With PBE+D3(BJ), we obtain for Se [P3<sub>1</sub>21] (+1.5% uniaxial strain along [0001]) a mean electron effective mass of 0.08 m_e. Calculations on WFeCo2P2 [Pmc21] with MACE-MPA-0 (machine-learned potential) yield a formation energy of -0.49 eV/atom. Calculations on AgAsBr<sub>4</sub> [C2/m] with hybrid DFT (HSE06) yield a calculated smallest direct gap of 2.143 eV. Calculations on Ta<sub>3</sub>Al<sub>5</sub> [Pmmm] (+5.4% shear strain between [010] and [100]) with DFT-PBE yield a mean distance to the nearest neighbour of 2.740 Å, a shortest distance from Ta to its first shell of neighbours of 2.737 Å and a longest distance from Ta to its first shell of neighbours of 3.015 Å. Calculations on ordered W<sub>0.5</sub>Mo<sub>1.5</sub>N [Imm2] (+3% biaxial strain in the (001) plane, other dimensions held) with DFT-PBEsol yield a density of states within about 0.2 eV of the Fermi level of 0.598 states/eV per atom, an energy relative to the unstrained cell of 48.91 meV/atom and a mean in-plane stress, positive in tension of 20.39 GPa. With DFT-PBEsol, we obtain for In<sub>2</sub>AlPAs<sub>2</sub> [Cm] (at 8 GPa) a calculated smallest direct gap of 1.051 eV. With DFT-PBEsol, we obtain for LaZn<sub>2</sub>Pt<sub>3</sub> [Cmmm] (+0.8% uniaxial strain along [010]) an energy relative to the unstrained cell of 0.334 meV/atom and a uniaxial stress, positive in tension of 0.795 GPa. Calculations on ZrS [P4/nmm] (+1% biaxial strain in the (100) plane) with PET-MAD-S 1.6 (machine-learned potential) yield an energy relative to the unstrained cell of 1.853 meV/atom and a mean in-plane stress, positive in tension of 1.371 GPa. Calculations on Zr<sub>2</sub>CoCu [Pm] with SevenNet-l3i5 (machine-learned potential) (remark: without LO-TO splitting) yield a highest zone-center phonon frequency of 202 cm-1. With DFT-PBEsol, we obtain for Sr<sub>2</sub>AlTaO<sub>6</sub> [P4/mmm] a calculated band gap of 1.03 eV. Calculations on Fe<sub>2</sub>Co<sub>3</sub>Ni<sub>3</sub> [R-3m] with DFT-PBE yield a density of states within about 0.2 eV of the Fermi level of 1.446 states/eV per atom, a spin polarisation near the Fermi level of -79.04 % and a largest spin moment on one atom of 2.735 μB. Calculations on ordered Si<sub>0.5</sub>Ge<sub>0.5</sub> [Pm] with Tersoff (force field) yield an energy relative to the wurtzite structure of -0.68 meV/atom. Calculations on chalcopyrite LiInSe<sub>2</sub> [I-42d] with DFT (LDA) yield a hole mass (harmonic mean over directions) of 0.408 m_e. Experiment gives unstrained Pb2SiSe4 (P21/c) a volume of 27.97 Å³/atom (diffraction). With GFN1-xTB (tight binding), we obtain for Pb<sub>2</sub>SiSe<sub>4</sub> [P2<sub>1</sub>/c] (+3% uniaxial strain along [001]) a volume of 25.5 Å³/atom. With SevenNet-0+D3(BJ) (machine-learned potential), we obtain for Ti<sub>2</sub>SiO<sub>6</sub> [C222] a formation energy of -2.93 eV/atom. With DFT-PBEsol, we obtain for a 2D slab of CdF<sub>2</sub> a mean distance to the nearest neighbour of 2.243 Å, a height between the outermost atoms of 1.992 Å, a lattice constant a of 3.481 Å and a mean distance from the F site to its 3 nearest neighbours of 2.243 Å. Calculations on PrCr4Fe6Si2 [C2/m] with DFT-PBE yield a lattice constant a of 12.17 Å, a lattice constant b of 4.579 Å, a lattice constant c of 8.549 Å and a β of the conventional cell of 134.3 °. With DFT-PBEsol, we obtain for Ag2NiSn [Pmmn] a formation energy of 0.00 eV/atom. With PET-OMat-S (machine-learned potential), we obtain for ordered Ge<sub>0.5</sub>Si<sub>2.5</sub>N<sub>4</sub> [Pm] (+1.5% biaxial strain in the (001) plane) a volume of 11.2 Å³/atom. Calculations on Ir2Ag3Cu11 [P3m1] with PW91 yield a density of states within about 0.4 eV of the Fermi level of 0.438 states/eV per atom. Calculations on HgTiO3 [Imma] with DFT-PBEsol yield a calculated smallest direct gap of 1.396 eV. With vdW-DF, we obtain for Ge<sub>5</sub>C<sub>3</sub> [Amm2] (remark: doubtful: it includes the strain energy of another functional's geometry) a formation energy of 0.92 eV/atom. With WC, we obtain for a 2D slab of ordered PbS<sub>0.5</sub>Se<sub>0.5</sub> a calculated smallest direct gap of 1.217 eV. Calculations on In<sub>3</sub>GaTe<sub>2</sub>Se<sub>2</sub> [P3m1] with PBE+D3(BJ) yield a formation energy of -0.36 eV/atom. With DFT-PBEsol, we obtain for Rb2TaNbO6 [Fm-3m] a calculated band gap of 1.69 eV. With DFT-PBE, we obtain for kalsilite (KAlSiO<sub>4</sub>) [P6<sub>3</sub>] (-1% biaxial strain in the (0001) plane) an energy relative to the unstrained cell of 0.988 meV/atom and a mean in-plane stress, positive in tension of -1.117 GPa. When unstrained HgS (sphalerite, F-43m) is measured, the electron mass is 0.045 m_e. Calculations on cinnabar (HgS) [P3<sub>2</sub>21] (-3% biaxial strain in the (0001) plane) with PBE+D3(BJ) (remark: doubtful) yield a mean electron effective mass of 0.70 m_e. With DFT (r2SCAN), we obtain for SrMnBi<sub>2</sub> [I-4m2] (+1.5% uniaxial strain along [110]) (remark: doubtful: so small a gap may close between the k-points) a calculated band gap of 0.03 eV. Calculations on AlB<sub>5</sub>P<sub>6</sub> [Cm] (+0.8% uniaxial strain along [100]) with DFT-PBE (remark: doubtful) yield a mean electron effective mass of 0.32 m_e. Calculations on NiAs-type MnSb [P63/mmc] (spins alternating (0001) planes) with DFT-PBEsol (remark: doubtful: it includes the strain energy of another functional's geometry) yield an energy relative to the ferromagnetic start of 103.9 meV per Mn atom. With DFT-PBEsol, we obtain for TlGaSSe [R3m] a lattice constant a of 3.711 Å, a lattice constant c of 22.28 Å, a density of 7.220 g/cm³ and a mean distance to the nearest neighbour of 2.678 Å. With DFT-PBEsol, we obtain for HfZrCSe [R3m] (-1.2% biaxial strain in the (0001) plane) (remark: doubtful: the smearing may have much effect on the result) a density of states at the Fermi level of 0.299 states/eV per atom.